Calculated properties

Q: What does GGA-PBEsol give for Mg2SiGeO6 in C2/m, #12?
A: The volume is 8.7 Å^3/atom.

Q: What does MACE-MPA-0 (machine-learned potential) give for V6PtMg in Pm-3, #200?
A: The volume is 14.4 Å^3/atom.

Q: What does PET-MAD-S 1.6 (machine-learned potential) give for RuIr3 in Cmmm, #65?
A: The volume is 14.1 Å^3/atom.

Q: What does GGA-PBEsol give for Sc2C in P-3m1 (+1% biaxial strain in the (0001) plane)?
A: The volume is 17.9 Å^3/atom.

Q: What does PET-OMat-S (machine-learned potential) give for Ga7NSb6 in R3m?
A: The volume is 27.5 Å^3/atom.

Task: estimate the SOGGA result for YAlCO in R-3m.
Answer: volume 13.1 Å^3/atom

Task: estimate the PET-OMat-S (machine-learned potential) result for Rb2CaMgSb2 in P-4m2, #115.
Answer: volume 38.1 Å^3/atom

Task: estimate the GGA-PBEsol result for NbZr3C4 in Pmmm, #47.
Answer: volume 12.2 Å^3/atom

Task: estimate the PET-OMat-S (machine-learned potential) result for LuAlTa2O8 in Imm2, #44.
Answer: volume 11.8 Å^3/atom

Task: estimate the SevenNet-0 (machine-learned potential) result for Pb2O3 in P2_1/c, #14 (at 16 GPa).
Answer: volume 13.9 Å^3/atom
As measured, Pb2O3 (P21/c) at ambient pressure has a volume of 15.28 Å³/atom (diffraction).

Task: estimate the r2SCAN+SOC result for InB2AsSb2 in P3m1, #156.
Answer: volume 21.6 Å^3/atom

Task: estimate the HSE result for Au2Cu3In in P-6m2, #187.
Answer: volume 16.1 Å^3/atom